DFT results

- ordered In0.25Ga0.75Te in P3m1, no. 156: PBE+D3(BJ) theoretical minimum direct energy gap 0.239 eV
- YAl3O6 in R3, no. 146, -3.6% strain applied along the [0001] axis: GW (G₀W₀@PBE) theoretical minimum direct energy gap 7.110 eV
- LaIn2N3 in P-3m1: DFT (PBE) theoretical minimum direct energy gap 0.977 eV
- anti-Ruddlesden-Popper Ca4Sb2O in I4/mmm, no. 139: DFT (PBE) theoretical minimum direct energy gap 1.163 eV
- Pb3Zr2SnO9 in Amm2, no. 38: DFT (PBE) theoretical minimum direct energy gap 2.897 eV
- rutile-type ZrO2 in P42/mnm, no. 136, +3.6% (001) biaxial strain, out-of-plane dimension fixed: DFT-LDA theoretical minimum direct energy gap 3.414 eV; vs experiment: unstrained ZrO2 (monoclinic, P21/c): smallest direct gap 5.3 eV (electron energy loss spectroscopy)
- ordered Ge0.5Si0.5O2 in Cc, no. 9: DFT (PBE) theoretical minimum direct energy gap 4.183 eV
- ordered In0.75Ga0.25N in P63mc, no. 186: DFT (PBEsol) (remark: doubtful: the gap is so narrow that the bands may be crossed or inverted) theoretical minimum direct energy gap 0.084 eV
- Ta3NbN4O4 in Cm, no. 8, -3% (100) biaxial strain, out-of-plane dimension fixed: HSE06@PBE theoretical minimum direct energy gap 3.604 eV
- Pb3ZnS2Se2 in Cm, no. 8: r2SCAN meta-GGA theoretical minimum direct energy gap 1.695 eV
- ordered Ge1.5Si1.5N4 in C2, no. 5, +1.2% biaxial strain parallel to (010): HSE06@PBE theoretical minimum direct energy gap 4.193 eV
- Bi2Te2Se, nanosheet: PBE+D3(BJ) theoretical minimum direct energy gap 1.332 eV
- 1T-HfSe2, +3% biaxial strain parallel to (0001): GW (G₀W₀@PBE) theoretical minimum direct energy gap 2.066 eV; vs experiment: unstrained HfSe2 (1T, P-3m1): smallest direct gap 2.02 eV (reflectivity)
- ordered Sn0.5Ge2.5N4 in R-3m, no. 166, -1.6% biaxial strain parallel to (11-20): DFT (PBEsol) theoretical minimum direct energy gap 1.496 eV
- 19H-SiC in P3m1, no. 156, +3% (0001) biaxial strain, out-of-plane dimension fixed: r2SCAN meta-GGA theoretical minimum direct energy gap 3.447 eV; vs experiment: unstrained SiC (3C, F-43m): smallest direct gap 6.0 eV (298 K)
- 8H-ZnS: HSE06@PBE theoretical minimum direct energy gap 3.153 eV; vs experiment: band gap 3.83 eV (8H)